Simulation summary

Within DFT-PBEsol, CdMg3O4 in P-6m2, no. 187 is found to have a B0 of 124 GPa. Within PET-OMat-S+D3(BJ) (machine-learned potential), YWN3 in R3c (-2% uniaxial strain along [11-20]) is found to have a volume of 12.1 Å^3/atom. GeNb3C3Sn in Pmm2 (+1% biaxial strain in the (001) plane) was studied in HSE12s, where its calculated energy band gap equals 0.00 eV. CsLi2F3 in I4/mmm was studied in DFT-PBEsol, where its volume equals 13.3 Å^3/atom. AgAs4BaLi3Sr3 in Cm, no. 8 was studied in DFT-PBEsol, where its crystal density equals 4.768 g/cc, its average nearest-neighbor distance equals 2.808 Å, its lattice parameter a equals 18.26 Å, its unit-cell parameter b equals 4.495 Å, its c equals 7.767 Å and its angle β between the conventional lattice vectors a and c equals 115.1 °. Within DFT-r2SCAN, Ag3Sb in Pmmn, no. 59 (+1.5% biaxial strain in the (010) plane) is found to have a longest Ag–X distance (X = first-shell neighbor) of 3.176 Å and a strain perpendicular to the (010) plane of -1.559 %. Within DFT (LDA), As3Ga2In2P in R3m, no. 160 (at 4 GPa) is found to have a volume of 23.0 Å^3/atom. Within DFT-r2SCAN, Ba2ZrNbO6 in Fm-3m is found to have a N(E) within ~0.2 eV of EF of 0.220 states/eV per atom, a GH of 94.54 GPa, a Hill Young's modulus EH of 240.2 GPa, a C11 of 331.2 GPa, a C12 of 95.58 GPa and a C44 of 81.58 GPa. Within DFT-HSE06, Na2BaSrBi2 in P-4m2 is found to have a volume of 41.0 Å^3/atom. Within SevenNet-0 (machine-learned potential), LaMnSi in P4/nmm, no. 129 (remark: without LO-TO splitting) is found to have a highest phonon wavenumber at q = 0 (without LO–TO splitting) of 321 1/cm. Sn4GeTe5 in I4 was studied in DFT-PBEsol, where its enthalpy of formation equals -0.24 eV atom⁻¹. Within DFT-PBEsol, Pt3Ti2 in C2/m, no. 12 is found to have a B0 of 225 GPa. AsNbP2Ta2 in Cc, no. 9 was studied in PET-MAD-S 1.6 (machine-learned potential), where its aggregate shear-wave velocity VS equals 3.194 km s⁻¹ and its Debye temperature (elastic) equals 415.9 K. Within DFT-HSE06, AlO4W in C2/m, no. 12 is found to have a calculated energy band gap of 2.34 eV. Within DFT-PBEsol, B4CO4 in I-4, no. 82 (at 5 GPa) (remark: without LO-TO splitting) is found to have a highest phonon wavenumber at q = 0 (without LO–TO splitting) of 1182 1/cm. AsCoS in Pmn21, no. 31 (+2.4% shear strain between [010] and [001]) was studied in optB88-vdW, where its N(E) within ~0.2 eV of EF equals 0.101 states/eV per atom, its strain energy equals 3.164 meV/atom and its shear stress component equals 2.797 GPa. Br3Te in Cm, no. 8 (at 1.5 GPa) was studied in PET-OMat-S+D3(BJ) (machine-learned potential), where its volume equals 30.5 Å^3/atom. Ti4CoNi7 in P2/m was studied in EAM (force field), where its GH equals 67.38 GPa, its Hill Young's modulus EH equals 175.2 GPa, its maximum zone-centre vibrational frequency of the computational cell equals 405.6 1/cm, its Poisson's ratio νH in the Hill approximation equals 0.300, its polycrystalline longitudinal elastic wave velocity vl equals 5.761 km s⁻¹ and its aggregate shear-wave velocity VS equals 3.081 km s⁻¹. Within DFT (LDA), AlCuIn4Se8 in P-42m, no. 111 is found to have a frequency of the lowest Γ-point optical mode (negative values denote imaginary frequencies) of 38.86 1/cm. Within DFT-r2SCAN, monoclinic Cu2GeS3 in Cc (+1.5% biaxial strain in the (001) plane) is found to have a frequency of the lowest Γ-point optical mode (negative values denote imaginary frequencies) of 65.68 1/cm. Sc2O3 in R-3 was studied in DD-r²SCANH, where its calculated energy band gap equals 6.98 eV. When Sc2O3 (Ia-3) is measured, the band gap is 6.0 eV (approximate). Cu2IrMg in P4/mmm, no. 123 was studied in WC, where its enthalpy of formation equals -0.11 eV atom⁻¹. HfO4Si in I41/amd, no. 141 (+3% biaxial strain in the (001) plane) was studied in r²SCAN+D3(BJ), where its total (electronic + ionic) dielectric constant equals 12.1. Measurements on unstrained HfO4Si (I41/amd) find a static permittivity of 9.71 (powder, LCR meter at 1 MHz). AsBrS in P63mc, no. 186 was studied in r²SCAN+D3(BJ), where its frequency of the lowest Γ-point optical mode (negative values denote imaginary frequencies) equals 21.81 1/cm.